When MnFeSe2 in #115 is calculated with rev-vdW-DF2, the lattice parameter a is 3.543 angstrom, the c-axis lattice parameter is 5.767 angstrom, the crystallographic density D_x is 6.162 g/cm³ and the average nearest-neighbor distance ⟨d_NN⟩ is 2.373 angstrom.

When CrN (orthorhombic antiferromagnetic, Pnma) is measured, the ordered moment is 2.36 μB (for Cr, neutron diffraction). When CrN in #139 is calculated with DFT-LDA, the largest single-site spin moment (m_max) is 1.550 Bohr magnetons.

When ordered PbMgSe0.5Te1.5 in #47 is calculated with MACE-MPA-0 (machine-learned potential), the ΔH_f is -0.6 eV per atom.

We ran DFT (PBE) on RhCo4Ni2 in #160 (under biaxial strain of +3% in the (0001) plane, other dimensions fixed) and found that its magnetic moment is 1.3 μ_B/atom.

In the lab, unstrained CdS (cubic, F-43m) shows a band gap of 2.41 eV. When CdS in F-43m (on the lattice of CdSe) is calculated with GLLB-SC, the calculated VBM–CBM gap is 2.0 eV.

We ran DFT (PBE) on GeSi5C6 in #156 and found that its m_e* is 0.46 m₀.

We ran DFT-LDA on 1T-CrSe2 ((0001) in-plane biaxial strain of +0.75%) and found that its magnetic moment is 0.7 μ_B/atom.

We ran vdW-DF-cx on ScN in #194 (strained +2.25% in shear between [0001] and [1-100]) and found that its orientationally averaged effective hole mass (harmonic average) is 0.333 m₀, its ΔE vs. the undeformed cell is 2.750 meV/atom and its shearing stress is 2.975 GPa.

We ran GFN1-xTB (tight binding) on ordered WS1.5Se0.5 in #8 (at 2 GPa) and found that its orientationally averaged effective hole mass (harmonic average) is 0.558 m₀.

When GaB3As4 in R3m is calculated with DFT (PBE), the crystallographic density D_x is 5.183 g/cm³, the average nearest-neighbor distance ⟨d_NN⟩ is 2.122 angstrom, the lattice parameter a is 3.548 angstrom, the c-axis lattice parameter is 35.42 angstrom and the ⟨d_NN⟩ (B site, 4-fold coordination) is 2.137 angstrom.

We ran vdW-DF-cx on a sheet of Ga2SeS (remark: doubtful) and found that its IP is 6.0 eV.

When NaLiBa6N2 in P-6m2 (+1% biaxial strain in the (0001) plane) is calculated with DFT (PBEsol), the density of electronic states g(E) within roughly 0.2 eV on either side of the Fermi level is 0.765 states/eV per atom, the ΔE vs. the undeformed cell is 0.639 meV/atom and the average in-plane stress (σ_xx + σ_yy)/2 (tensile > 0) is 0.298 GPa.

When Ta2Nb3VN6 in P3m1 (P3m1 order with 0% unlike pairs) is calculated with r2SCAN+rVV10, the calculated VBM–CBM gap is 0.0 eV.

When Ti4Ru5Ni in #123 is calculated with DFT (r2SCAN), the magnetic moment is 0.2 μ_B/atom.

We ran DFT (r2SCAN) on NaFeSn2O6 in #15 ((001) in-plane biaxial strain of +0.8%) (remark: not the ground state) and found that its largest single-site spin moment (m_max) is 4.123 Bohr magnetons, its ΔE vs. the undeformed cell is 0.490 meV/atom and its average in-plane stress (σ_xx + σ_yy)/2 (tensile > 0) is 0.846 GPa.

Experimentally, CdSe (P63mc) has a Poisson's ratio of 0.38 (polycrystal, 295 K, from pulse-echo speeds of sound), a longitudinal speed of sound of 3.86 km/s (single crystal, 300 K, piezoelectrically active mode), a transverse speed of sound of 1.54 km/s (single crystal, 300 K, piezoelectrically active shear mode) and a Debye temperature of 181 K. We ran DFT (PBEsol) on NaCl-type CdSe and found that its ν_H is 0.314, its longitudinal wave velocity of the polycrystalline aggregate is 3.972 km s⁻¹, its transverse acoustic velocity v_T in polycrystalline form is 2.069 km s⁻¹ and its θ_D^el is 244.5 K.

We ran DFT (PBEsol) on TiCoGe in #189 ((0001) in-plane biaxial strain of -1.5%) and found that its density of electronic states g(E) within roughly 0.2 eV on either side of the Fermi level is 0.775 states/eV per atom and its largest single-site spin moment (m_max) is 0.001 Bohr magnetons.

We ran HSE06@PBE on PbZnS2 in #156 (constrained to the HgZnS2 lattice) and found that its calculated direct band gap is 1.620 eV.

In experiments on unstrained MgTe (P63mc), the volume is 33.00 Å³/atom (diffraction). When MgTe in #225 ((001) in-plane biaxial strain of +0.5%) is calculated with DFT (PBE), the V/N is 28 Å3/atom.

When a freestanding sheet of HfSn2S5Se (biaxial in-plane strain ε = +2.4%) is calculated with PBE0@PBE, the calculated VBM–CBM gap is 2.2 eV.

When PbPtS4 in P-3m1 is calculated with PBE+D3(BJ), the ΔH_f is -0.3 eV per atom.

We ran DFT (r2SCAN) on CuCo2Te4 in #227 and found that its density of electronic states g(E) within roughly 0.4 eV on either side of the Fermi level is 0.325 states/eV per atom.

When ZnSnN2 in P-6m2 (+2% uniaxial strain along [1-100], other dimensions held) is calculated with DFT (PBEsol), the ΔE vs. the undeformed cell is 3.411 meV/atom and the tension-positive uniaxial stress is 4.327 GPa.

In experiments on Ga2O3 (R-3c), the Young's modulus is 283.4 GPa (film, (0001) face, nanoindentation). In experiments on unstrained Ga2O3 (β, C2/m), the shear modulus is 88 GPa (298 K, Voigt average of measured single-crystal stiffnesses). When Ga2O3 in #167 (constrained to the Al2O3 lattice) is calculated with PET-MAD-S 1.6 (machine-learned potential), the polycrystalline shear modulus in the Voigt-Reuss-Hill approximation is 136.9 GPa, the E_Hill is 368.3 GPa, the elastic constant C11 is 619.6 GPa, the elastic constant C12 is 343.4 GPa, the elastic constant C13 is 281.8 GPa and the elastic constant C33 is 537.2 GPa.

When Cu3Au-type Ni3Pt ((001) in-plane biaxial strain of +1.5%) is calculated with DFT (PBE), the V/N is 12 Å3/atom.

When alpha-GaPO4 in P3121 (+4.5% shear strain between [1-100] and [0001]) is calculated with DFT (PBE), the ΔE vs. the undeformed cell is 3.232 meV/atom and the shearing stress is 1.697 GPa.

When Ga4TeSe3 in P3m1 is calculated with r2SCAN+D3(BJ), the orientationally averaged effective hole mass (harmonic average) is 0.219 m₀.

When Mo3Ru3Co in #160 (under biaxial strain of +3% in the (0001) plane, other dimensions fixed) is calculated with PET-OMat-S (machine-learned potential), the ΔE vs. the undeformed cell is 42.17 meV/atom and the average in-plane stress (σ_xx + σ_yy)/2 (tensile > 0) is 14.59 GPa.

Experiment gives TlI (Cmcm) a bulk modulus of 17.1 GPa. We ran DFT (PBEsol) on TlI in Fm-3m and found that its bulk modulus is 18 GPa.

We ran PET-OMAD-S (machine-learned potential) on ordered Pb3Cd0.5Zn0.5Se4 in #10 and found that its polycrystalline shear modulus in the Voigt-Reuss-Hill approximation is 16.84 GPa and its E_Hill is 45.65 GPa.

When ordered Sn1.5Ge1.5N4 in #6 ((001) in-plane biaxial strain of -2.25%) is calculated with HSE06@PBE, the calculated direct band gap is 1.911 eV.

When Mo2S3Se in Pm is calculated with PBE+D3(BJ), the crystallographic density D_x is 5.713 g/cm³, the average nearest-neighbor distance ⟨d_NN⟩ is 2.420 angstrom, the lattice parameter a is 5.510 angstrom, the length of lattice vector b is 3.184 angstrom, the c-axis lattice parameter is 6.350 angstrom and the conventional-cell β is 106.7 deg.